First-principles data

Formula  Symmetry  System  expt.  Functional  Remark  Result
MnCo$_3$PbGe$_3$  No. 146  -  -  DFT (PBEsol)  -  density 9.964 g/cm³; mean distance to the nearest neighbour 2.387 Å; lattice constant a 6.643 Å; lattice constant c 8.594 Å; mean distance from the Ge site to its 8 nearest neighbours 2.580 Å
molybdenum mononitride  No. 194  -  MoN (hexagonal): density = 9.2 g/cm³ (298 K)  DFT (PBE)  -  lattice constant a 2.861 Å; lattice constant c 11.40 Å; density 9.033 g/cm³; mean distance to the nearest neighbour 2.167 Å
B2 ruthenium monosilicide  -  -  -  DFT (PBEsol)  doubtful: it includes the strain energy of another functional's geometry  energy relative to the P213 structure -9.26 meV/atom
AlGaB$_2$N$_4$  No. 38  uniaxially strained by +2% along [001], zero transverse strain  -  DFT (r2SCAN)  -  mean electron effective mass 0.48 m_e
Pt4S3Se3Te2  Pm  +1.6% uniaxial strain along [010], other dimensions held  -  DFT (PBEsol)  -  energy relative to the unstrained cell 2.782 meV/atom; uniaxial stress, positive in tension 2.758 GPa
Co6Pd  C2/m  -3% biaxial strain in the (100) plane, other dimensions held  -  DFT (PBEsol)  -  net magnetic moment 1.42 μB/atom
cubic barium zirconate  -  uniaxial strain ε = -0.8% along [111]  unstrained BaZrO3 (Pm-3m): a = 4.19 Å; unstrained BaZrO3 (cubic, Pm-3m): density = 6.26 g/cm³ (theoretical (X-ray) density)  DFT (LDA)  -  lattice constant a 4.156 Å; density 6.396 g/cm³; mean distance to the nearest neighbour 2.248 Å; shortest distance from Zr to its first shell of neighbours 2.078 Å; longest distance from Zr to its first shell of neighbours 2.078 Å; mean transverse strain 0.234 %
FeB-type thorium monosilicide  -  -  volume = 24.08 Å³/atom (diffraction)  DFT (PBEsol)  -  volume 23.5 Å³/atom
GaB$_2$AsSb$_2$  No. 156  -  -  AM05  -  density of states within about 0.2 eV of the Fermi level 0.169 states/eV per atom
La$_2$Fe$_2$Cd  No. 55  -  -  DFT (PBE)  -  net magnetic moment 0.64 μB/atom
TaNbWC$_3$  No. 190  -  -  RPBE  -  density of states within about 0.4 eV of the Fermi level 0.449 states/eV per atom
h-boron nitride  No. 194  uniaxial strain ε = +2% along [11$\bar{2}$0]  -  rev-vdW-DF2  -  energy relative to the unstrained cell 8.904 meV/atom; uniaxial stress, positive in tension 15.99 GPa